Calculated properties

When LaAlO3 (Pm-3m) is measured, the volume is 11.11 Å³/atom (diffraction). When tetragonal LAO in I4/mcm is calculated with r2SCAN, the cell volume per atom is 11 A^3/atom.